First-principles data

NiAs-type CrSb(112̄0), thickness t = 8.0 Å by DFT-LDA => work function 4.7 eV
LiF(110), thickness t = 15.6 Å by DFT (PBEsol) => ionization potential 7.2 eV [experimental value: LiF (Fm-3m): ionisation energy 12 eV (approximate value, top of F 2p valence band)]
rock-salt ZrN (Fm-3m), O substituting for N, 1 in 16 by r2SCAN meta-GGA => density of states within about 0.4 eV of the Fermi level 0.304 states/eV per atom
AuInSn (C2/m, #12) by r2SCAN meta-GGA => density of states within about 0.2 eV of the Fermi level 0.360 states/eV per atom
Cu₃Se₂ (P4̄2₁m, #113) by MACE-MPA-0 (machine-learned potential) => volume 18 Å³/atom [experimental value: volume 17.54 Å³/atom (diffraction)]
MgHgSeTe (P3m1), (11-20) surface, 6.7 Å film by revTPSS => calculated band gap 1.7 eV
SrPtZnGa(112̄0) (R3m, #160), thickness t = 4.4 Å by PET-OMat-S (machine-learned potential) => surface energy 0.7 J/m2
CsCd₄P₃(112̄0) (R3̄m, #166), thickness t = 6.5 Å by r2SCAN meta-GGA => mean distance to the nearest neighbour 2.695 Å, distance between the film's outermost nuclei 5.422 Å, shortest distance between two atoms 2.482 Å